DFT results

Compound  Space group  Case  Functional  Remark  Net moment [μB per atom]  measured
ScFe4AlN2  P-6m2  on the lattice of ScTi4AlN2  PBEsol  -  0.53  -
Ti2RuIrO8  Cmm2  -3% uniaxial strain along [010]  PBE  -  0.06  -
Fe2AsCl  -  sheet  PBE  -  1.17  -
vanadium sulfide VS2  -  ultrathin sheet, +1.5% uniaxial strain along a shortest lattice vector, other dimensions held  LDA  -  0.10  -
post-perovskite CaIrO3  -  at 16 GPa  PBE  doubtful  0.08  CaIrO3 (Cmcm) at ambient pressure: saturation moment per atom = 0.008 μB (polycrystal, 5 K, SQUID magnetometry)
Ta-Ni-Zn compound Ta3Ni2Zn  Fd-3m  -  PBE  -  0.00  -
manganese aluminum gallium carbide Mn6AlGaC2  P4/mmm  on the lattice of Mn6InGaC2  PBE  -  0.91  -
hexagonal FeTe  P63/mmc  -  PBE  -  0.94  -
Co3Ni4Cu  P4mm  -  PBE  -  0.92  -
manganese telluride MnTe  P63/mmc  -  HSE06  not the ground state  2.26  -
barium manganese tantalum oxide Ba4MnTaO8  Cmmm  -  PBE+U  -  0.00  -
manganese boride MnB2  P6/mmm  -  PBE  not the ground state  0.58  saturation moment per atom = 0.0833 μB (AlB2 type, bulk magnetic measurements)
Ir-Co compound IrCo  R-3m  +1% biaxial strain in the (0001) plane  PBE  -  0.00  -
cobalt nickel silicide CoNiSi2  Pmm2  +3% shear strain between [001] and [010]  LDA  -  0.00  -
potassium copper vanadium nitride KCuVN2  P-4m2  -  LDA  -  0.03  -
scandium bismuth iron oxide ScBi2FeO6  R3  -  r2SCAN  not the ground state  0.50  -